| Compound | Space group | Case | Theory | Result | lab value |
|---|---|---|---|---|---|
| Fe3CoPt4Ni4 | Pmm2 | +1% uniaxial strain along [100] | EAM (force field) | elastic strain energy 0.316 meV atom⁻¹; uniaxial normal stress (compression negative) 0.882 GPa | - |
| wurtzite GaP | - | +1.5% (0001) biaxial strain | GW (G0W0@PBEsol) | calculated lowest direct bandgap 1.714 eV | GaP (P63mc): band gap 2.19 eV (nanostructure, film, 10 K, photoluminescence excitation) |
| CuCoAl2 | Fm-3m | - | PET-OMat-S (machine-learned potential) | bulk elastic modulus 145 GPa | - |
| CuBePI | #25 | under 1 GPa pressure | PET-OMat-S (machine-learned potential) | volume 20.4 Å³ per atom | - |